First-principles data

Crystal & Symmetry & Theory & Volume [Å³ per atom] & measured \\
\hline
TiTaGe2Si2 & C2 & PET-OMAD-S (machine-learned potential) & 14.9 & - \\
AsIn3PSb & Imm2 & GGA-PBE & 30.7 & - \\
cubic GeTe & - & GGA-PBEsol & 25.7 & volume 27.27 Å³/atom (diffraction) \\
Cl6CsPbRbSn & P2/m & GGA-PBEsol & 33.1 & - \\